* ZnMg4SSe4 (space group P1), -1% uniaxial deformation along [001]: DFT (PBEsol) volume 24.5 Å³ per atom
* Al3Ni2Ir3Ti2 (space group P4mm): PET-OMat-S (machine-learned potential) volume 13.6 Å³ per atom
* MoWSSe3 (space group P21/m), 1 GPa: vdW-DF2 volume 22.4 Å³ per atom
* Al2YLaO6 (space group P-3m1): DFT (r2SCAN) volume 12.6 Å³ per atom
* Al2W3Nb2Ta (space group C2): DFT (PBEsol) volume 16.1 Å³ per atom
* Pb2NaLiCl6 (space group R3), ordering with R3 symmetry, 38% of pairs unlike: DFT (r2SCAN) volume 26.8 Å³ per atom
* C3H7NO2 (space group P-1), 1 GPa: PET-OMAD-S+D3(BJ) (machine-learned potential) volume 8.0 Å³ per atom; vs experimental value: C3H7NO2 (P-1) at ambient pressure: volume = 9.91 Å³/atom (diffraction)
* GaIn5N4Sb2 (space group Pmm2): DFT (r2SCAN) volume 20.1 Å³ per atom
* NpCuPO (space group P4/nmm), +2.4% uniaxial strain along [001]: PET-OMat-S (machine-learned potential) volume 14.7 Å³ per atom; vs experimental value: unstrained NpCuPO (P4/nmm): volume = 14.57 Å³/atom (100 K, diffraction)
* Mg2BaSi2O7 (space group C2/c), (001)-plane biaxial strain: +3%: DFT (PBEsol) volume 13.6 Å³ per atom; vs experimental value: unstrained Mg2BaSi2O7 (C2/c): volume = 13.19 Å³/atom (diffraction)
* NiLa2Si3 (space group P-62m): DFT (r2SCAN) volume 20.6 Å³ per atom
* Cs4RuO4 (space group C2/m): DFT (PBEsol) volume 23.8 Å³ per atom